crystal; space group; system; theory; calculated band gap [eV]; experiment
Ta2O5; #65; -; PBE0@PBE; 4.70; Ta2O5 (Amm2): band gap = 4.0 eV (powder, diffuse reflectance)
YAg4In; #216; -1.5% (001) biaxial strain; r2SCAN meta-GGA; 0.00; -
InAlN2; P3m1; -0.5% biaxial strain in the (0001) plane; rSCAN; 1.35; Al0.5In0.5N (alloy, wurtzite, P63mc): optical gap = 2.56 eV (film, sputtered on sapphire, degenerate n-type 10^20-10^21 cm-3, Burstein-Moss shifted)
PdAs2; I4/mmm; -1.2% biaxial strain in the (001) plane; DFT (PBEsol); 0.00; -
Nb2WO6; #136; -; DFT (PBEsol); 0.00; -
Pb6O; #163; -2% (0001) biaxial strain; DFT (PBEsol); 0.00; -
K2AuAs; #63; -2% (001) biaxial strain; GLLB-SC; 2.29; -
Si2GeO6; C2; +1% uniaxial strain along [010]; GW (G0W0 from PBE); 7.73; -